Simulation summary

When a 2D sheet of trigonal ordered GaTe0.5Se0.5 (space group P-3m1, no. 164) (1L nanosheet) is calculated with PBE+D3(BJ), the mean distance to the nearest neighbour is 2.513 Å, the height between the outermost atoms is 4.911 Å and the lattice constant a is 3.926 Å. When tetragonal HgRu2Si (space group P4/mmm, no. 123) is calculated with DFT (PBE), the elastic constant C13 is 140.5 GPa, the elastic constant C33 is 259.5 GPa, the elastic constant C44 is 95.75 GPa, the Poisson's ratio (Hill average) is 0.311, the longitudinal speed of sound in a polycrystal is 5.036 km/s and the transverse speed of sound in a polycrystal is 2.638 km/s. We ran HSE03 on the (110) surface plane of β-mercury sulfide (slab thickness = 12.5 Å) and found that its theoretical smallest direct gap is 1.048 eV. When HgS (F-43m) is measured, the optical gap is 0.54 eV (film, absorption edge from transmission and reflection). We ran PBE+D3 on the (100) surface plane of monoclinic potassium hydrogen sulfide (KHS) (space group P21/m, no. 11) (slab thickness = 8.4 Å) and found that its theoretical smallest direct gap is 2.986 eV. When the (110) surface plane of tetragonal germanium diselenide (GeSe2) (space group I-42d, no. 122) (slab thickness = 10.7 Å) is calculated with HSE06 hybrid DFT, the theoretical band gap is 2.34 eV. In experiments on bulk GeSe2 (P21/c), the band gap is 2.74 eV (at an unstated temperature). We ran SevenNet-l3i5 (machine-learned potential) on a H_i^0 center in cubic potassium fluorosilicate (36-atom supercell, referenced to the pure elements) and found that its defect formation energy is 2.59 eV. When the (010) surface plane of orthorhombic ordered Sn0.25Si0.75 (space group Fmm2, no. 42) (H-terminated 9.6 Å slab) is calculated with DFT (PBEsol), the ionization potential is 4.52 eV. We ran MACE-MPA-0 (machine-learned potential) on a V_S^0 center in orthorhombic SnSeS (space group Imma, no. 74) (24-atom supercell, referenced to the pure elements) (remark: doubtful) and found that its defect formation energy is 1.08 eV. When monoclinic InSb2Ga6Al3P12 (space group C2, no. 5) is calculated with r2SCAN meta-GGA, the energy of formation is -0.31 eV per atom. We ran r2SCAN meta-GGA on tetragonal CrTi3N4 (space group P4/mmm, no. 123) and found that its net moment is 0.33 μB per atom. We ran DFT (PBEsol) on a Vac_V^0 center in hexagonal VMnC2 (space group P-6m2, no. 187) (36-atom supercell, referenced to the pure elements) and found that its defect formation energy is 4.65 eV. When a Sb_Te center in rhombohedral SnGeSeTe (space group R3m, no. 160) (1-in-7 replacement) is calculated with DFT (PBE), the lattice constant a is 4.219 Å, the lattice constant c is 21.93 Å, the mean distance from the doped site to its 3 nearest neighbours is 2.801 Å and the change in volume per atom is -1.861 %.